Simulation summary

We ran DFT (PBEsol) on CuAlTe2 (I-42d) and found that its PBEsol-BTE average phonon linewidth normalized by frequency at 300 K is 1.0 %, its lattice thermal conductivity along the least conductive direction at 300 K (BTE, PBEsol) is 11.53 W/m-K, its PBEsol-BTE phonon thermal conductivity anisotropy factor (maximum/minimum) at T = 300 K is 1.02, its lattice thermal conductivity along the most conductive direction at 300 K from the Boltzmann transport equation with PBEsol is 11.78 W/m-K, its mean free path at which the normalised cumulative κ_ph reaches 0.5 at 300 K in PBEsol BTE calculations is 266.5 nm and its κ_l,avg (300 K, isotopically pure, BTE, PBEsol) is 11.95 W/m-K.
We ran r2SCAN+rVV10 on CsLaS₂ (R3̄m) and found that its lowest optical phonon frequency at Γ is 58 1/cm, its maximum zone-center phonon frequency with LO-TO splitting is 279 1/cm, its ω_min of the polar optical modes is 102 1/cm and its birefringence in the static limit is 0.78.
We ran DFT (r2SCAN) on Cu₂CdGeS₄ (I4̄2m) and found that its net magnetization is 0.00 μ_B/atom.
When BaNi₂Ge (R3̄m) is calculated with DFT (r2SCAN), the formation enthalpy is -0.38 eV atom⁻¹.
Experiment gives BiSBr (SbSI type, Pnma) a band gap of 1.88 eV. When BiSBr (P3m1) is calculated with hybrid DFT (HSE06), the calculated energy band gap is 2.29 eV.
When HfNF (P2₁/c) is calculated with an optimally tuned hybrid (PBE-based), the tuned fraction of short-range exact exchange is 20.1 % and the ⟨r²⟩ − ⟨r⟩² of the Wannier function used for tuning is 1.77 Å².
We ran r2SCAN+rVV10 on tetragonal Na₃SbS₄ (P4̄2₁c) and found that its calculated minimum direct energy gap is 2.38 eV.
When LaRuPO (P4/nmm) is calculated with PBEsol, at 300 K with vibrations, the PBEsol volume at 300 K including vibrational effects is 17.02 Å³ per atom.
When Th₄SbTe₃ (Pm3̄m) is calculated with DFT (r2SCAN), the formation enthalpy is -1.15 eV atom⁻¹.
We ran PBEsol, for one domain at 0 K on LiAlSiS₄ (I4̄) and found that its magnitude of d_33 along [001] is 0.0 pC/N.
When KNaB₂O₄ (R3) (element: Na) is calculated with a learned potential, harmonic, on a structure that the potential relaxed and DFT didn't, the wavenumber of the lowest-lying q = 0 optical phonon computed with an ML potential (negative for an unstable mode) is 70 1/cm, the MLIP highest zone-center phonon frequency without the non-analytical correction is 1571 1/cm, the minimum phonon frequency over cell-doubling q-points with a machine-learned interatomic potential (negative values denote imaginary frequencies) is 49 1/cm, the MLIP minimum phonon frequency ω_min (negative if imaginary, otherwise 0) is 0 1/cm, the upper limit of the phonon spectrum predicted by an ML potential is 1575 1/cm and the average phonon frequency from a machine-learning interatomic potential is 522 1/cm.
We ran hybrid DFT (HSE06) on CaSnI₄ (P2₁/m) and found that its calculated energy band gap is 3.04 eV.
When RbK₂TbCl₆ (R3) is calculated with DFT (r2SCAN), the formation enthalpy is -2.44 eV atom⁻¹.
When GaAlSb2 (P3m1) is calculated with r2SCAN+rVV10, the calculated Kane parameter E_p for the transition across the lowest direct bandgap is 4.16 eV and the calculated absorption onset relative to the band gap is 0.31 eV.
We ran r2SCAN+rVV10, for the best-conducting or the mean polarisation on BaZnSb₂ (P4/nmm) (remark: above a zero of ε1 at 1.64 eV that is too damped to count) and found that its lowest plasmon energy for the most conductive or the average polarisation is 11.97 eV.
We ran r2SCAN+D4 on CuI (P-3m1) and found that its net magnetization is 0.00 μ_B/atom.
We ran hybrid DFT (HSE06) on NbOI₃ (C2) and found that its calculated minimum direct energy gap is 1.46 eV.
When K2Ca2NF3 (R-3m) is calculated with DFT (r2SCAN), the net magnetization is 0.00 μ_B/atom.
When KW₂O₆ (Fm3̄m) is calculated with DFT (r2SCAN), the formation enthalpy is -2.35 eV atom⁻¹.
When ZrTiO4 (alloy, Pbcn) is measured, the Young's modulus is 161 GPa (impulse excitation on ceramics of several porosities). We ran DFT (r2SCAN) on ZrTiO₄ (P2/c) and found that its modulus of rigidity (G) is 87 GPa and its Young modulus is 228 GPa.
We ran DFT (r2SCAN) on La₃NiN (Pnma) and found that its volume per atom is 23.7 Å³ per atom.
We ran PBEsol, of the electrons alone on KNa₂Ag₂Cl₅ (I4/mmm) and found that its n is 1.891 and its birefringence Δn is 0.031.
We ran DFT-LDA on Cs₂UZrO₆ (Fm3̄m) and found that its ε(0) is 39.3.
Experiment gives Sb2S3 (Pnma) a cohesive energy of 3.12 eV per atom (heats of formation). Experiment gives Sb2S3 (stibnite, Pnma) a density of 4.63 g/cm³ (specific gravity of mineral). When Sb2S3 (R-3m) is calculated with DFT (r2SCAN), the crystal density is 4.44 g/cm³ and the cohesive energy per atom is 3.01 eV atom⁻¹.